First-principles data

- C3H5Br5NNb (Pna21): HSE06+D3(BJ) (remark: doubtful) electron effective mass 3.36 m_e
- C16H10ZnN4O2 (P-1), uniaxial strain ε = -2.4% along [100]: GAM computed band gap 2.5 eV
- Cd1 F4 Sr1 (I41/a): HSE06+BSE binding energy of the lowest direct exciton 1.350 eV, energy of the lowest bright exciton 5.573 eV, refractive index at 589 nm with excitons 1.549
- Co4 Ir1 Ta1 (F-43m): GGA-PBEsol formation energy -0.2 eV/atom
- Cu2 In3 Ti3 (P-62m), (0001)-plane biaxial strain: +1.6%: LDA density of states within about 0.2 eV of the Fermi level 0.849 states/eV per atom, largest spin moment on one atom 0.000 μB
- C5 Si4 Ti1 (R3m), uniaxial strain ε = +2% along [1-100]: r²SCAN hole mass (harmonic mean over directions) 0.805 m_e, energy relative to the unstrained cell 5.434 meV/atom, uniaxial stress, positive in tension 8.057 GPa
- Mn6Te5S (R3), +0.8% uniaxial strain along [11-20]: r²SCAN computed band gap 0.9 eV
- La2CuO4 (lanthanum cuprate) (Cmce), (001)-plane biaxial strain: +3%: GGA-PBEsol density of states within about 0.4 eV of the Fermi level 0.146 states/eV per atom, energy relative to the unstrained cell 14.49 meV/atom, mean in-plane stress, positive in tension 5.742 GPa
- Cu1 Dy1 Pb1 (P42/mmc): HISS (remark: doubtful: the cells may be in different spin or electronic states, so their differences needn't come from the stated change) density of states within about 0.4 eV of the Fermi level 0.489 states/eV per atom, spin polarisation near the Fermi level 5.33 %, largest spin moment on one atom 5.097 μB
- SnS (tin monosulfide), 2D form: HSE06@PBE computed band gap 1.9 eV
- ordered MgTe0.2Se0.8 (Immm), (100)-plane biaxial strain: +1%: HSE06 (remark: doubtful) electron effective mass 0.28 m_e
- Hf2Pt2S3Se5 (P3m1), +1% uniaxial strain along [1-100]: rev-vdW-DF2 volume 22 Å³/atom
- GeO2 (C2/m), +1% uniaxial strain along [001]: HSE06 (remark: doubtful) hole mass (harmonic mean over directions) 3.221 m_e
- tetradymite-type Sb2SeTe2 (R-3m), [1-100], [0001] shear strain component = +3.6%: M05 computed band gap 1.1 eV [experiment: unstrained Sb2SeTe2 (R-3m): band gap = 0.34 eV (296 K, optical transmission)]
- ordered GeS0.5Se0.5 (Pmn21), (010)-plane biaxial strain: +0.8%: MS2 (remark: doubtful) hole mass (harmonic mean over directions) 0.391 m_e
- F2 La2 O1 Se1 (R-3m), under 16 GPa: GGA-PBEsol hole mass (harmonic mean over directions) 1.214 m_e
- K2 Li4 O6 U1 (P-3m1): GAM formation energy -1.9 eV/atom
- PbS2 (lead(IV) sulfide) (P21/c): rVV10 (remark: without LO-TO splitting) highest zone-center phonon 452 cm-1
- C4H6 (C2/m): r2SCAN+rVV10 (remark: doubtful) hole mass (harmonic mean over directions) 1.319 m_e
- rock-salt YN (Fm-3m): GGA-PBEsol shear modulus (Hill average) 128.7 GPa, Young's modulus (Hill average) 308.7 GPa, elastic constant C11 348.3 GPa, elastic constant C12 82.41 GPa, elastic constant C44 126.0 GPa, Poisson's ratio (Hill average) 0.199
- I4 Mg1 V1 (C2/m), collinear up-up-down state: r2SCAN+D3(BJ) largest spin moment on one atom 2.548 μB, energy relative to the parallel start 2.453 meV per V atom
- Sc2Ge2O7 (scandium pyrogermanate) (C2/c): r²SCAN mean distance from the Sc site to its 5 nearest neighbours 2.116 Å
- B1 Hf2 Ni6 (Fm-3m): LDA computed band gap 0.0 eV
- antifluorite magnesium germanide (Fm-3m), (111)-plane biaxial strain: +1%: MN12-SX computed band gap 0.7 eV [experiment: unstrained Mg2Ge (Fm-3m): band gap = 0.53 eV (300 K, indirect)]
- Cd2 Cu2 Mg1 O5 (Cm): PBEsol+DMFT (remark: not the ground state) largest lasting moment of a d shell in the paramagnet 0.886 μB, largest instantaneous moment of a d shell 0.953 μB
- Al4 La2 Li3 Mg1 (P-4m2), lattice fixed to that of MgLa2Zn3Al4: r²SCAN density of states within about 0.2 eV of the Fermi level 0.812 states/eV per atom
- Mo1 Ni1 Si7 W3 (Pmm2): OFR2 (remark: doubtful: it includes the strain energy of another functional's geometry) formation energy 0.2 eV/atom
- Ta4Pt5Pd (P4/mmm): r²SCAN computed band gap 0.0 eV
- Al5 Zn1 (Cmmm): GGA-PBEsol (remark: without LO-TO splitting) highest zone-center phonon 314 cm-1
- C8H9IN2O3 (P-1): rVV10 (remark: doubtful) electron effective mass 3.19 m_e
- Cu1 Rh8 (I4/mmm), [001], [100] shear strain component = +3%: r²SCAN computed band gap 0.0 eV
- Co1 Nb7 (Pm-3): HSE06 (remark: doubtful: it includes the strain energy of another functional's geometry) formation energy 0.1 eV/atom